Computed values

According to a Pourbaix diagram (r2SCAN, with tabulated energies of ions and oxides), ScLiSiO4 in #62 has a log10(aqueous solubility in mol/kg) at pH 13, 1 V of -2.0.